DFT results

Formula; Space group; System; Theory; Remark; Bulk modulus B0 [GPa]; measured
rhombohedral CdHg4S5; R3m; -; PET-OMAD-S (machine-learned potential); -; 59; -
cristobalite-type BAsO4; -; -; DFT-PBEsol; -; 52; bulk modulus 49 GPa (powder, high-pressure X-ray diffraction)
AuGe2; Fm-3m; -; PET-MAD-S 1.6 (machine-learned potential); -; 98; -
half-Heusler ZrPtSn; -; -; DFT-PBE; -; 134; -
Cd2GeSiO6; R3; -; SevenNet-0 (machine-learned potential); -; 152; -
monoclinic Ir2PtNiSi4; Pm; -; SevenNet-0 (machine-learned potential); -; 161; -
Hg3Zn5Te8; P3m1; -; PET-OMat-S (machine-learned potential); -; 38; -
orthorhombic CrMoN2; Pmm2; -; DFT-PBEsol; -; 374; -
hexagonal MoAg; P-6m2; -; MACE-MPA-0 (machine-learned potential); -; 152; -
tetragonal MnFeNi6; P4/mmm; -; MACE-MPA-0 (machine-learned potential); -; 197; -
monoclinic Ga6SbBi5; Cm; -; PET-MAD-S 1.6 (machine-learned potential); -; 43; -
CdCoTe2; P-4m2; -; MACE-MPA-0 (machine-learned potential); -; 36; -
1T-HfSe2; P-3m1; -; optB88-vdW; -; 37; -
TaMoC2; P4/mmm; -; DFT-PBE; -; 327; -
tetragonal K2IBr; P4/mmm; -; r2SCAN+D4; -; 17; -
B20 CoGe; -; -; SevenNet-0 (machine-learned potential); -; 163; -
rhombohedral Li2TaNbO6; R-3; -; vdW-DF; -; 137; -
rhombohedral TaNb3C2N2; R-3m; -; MACE-MPA-0 (machine-learned potential); -; 340; -
rock-salt VN; Fm-3m; -; DFT-PBE; -; 317; VN (Fm-3m): bulk modulus 268 GPa (single crystal, film, Voigt-Reuss-Hill average of measured single-crystal elastic constants)
cubic HfTa3C4; Pm-3m; -; SevenNet-0 (machine-learned potential); -; 318; -
rhombohedral TlFeO3; R-3c; -; PET-OMat-S (machine-learned potential); -; 138; -
Ga4AlN5; Cm; -; GFN1-xTB (tight binding); -; 98; -
hexagonal GaN; P-6m2; -; rev-vdW-DF2; -; 88; GaN (hexagonal, P63mc): bulk modulus 210 GPa (Voigt average of measured single-crystal stiffnesses)
rhombohedral SnPbSi6; R3m; -; DFT (LDA); -; 77; -
monoclinic ZrGeSi2O8; P2/m; -; MACE-MPA-0+D3(BJ) (machine-learned potential); -; 249; -
cubic InGa3As4; P-43m; -; PBEsol+D3; -; 70; -
Ca3Ag3PAs2; P-6; -; MACE-MPA-0 (machine-learned potential); -; 62; -
hexagonal AlBNAs; P-6m2; -; rVV10; doubtful: it relaxed to a cell whose proportions differ from the given one's by over 8%; 69; -
MgHgS2; P-4m2; on the lattice of CdHgS2; DFT-PBEsol; -; 47; -
beta1-Ni3Si; -; -; CHGNet 0.3.0 (machine-learned potential); -; 217; -
trigonal InGaP2; P3m1; using the InGaAs2 cell parameters; DFT-PBE; doubtful; 33; -
orthorhombic TaRhIrCo; Pmmm; -; PET-OMat-S (machine-learned potential); -; 267; -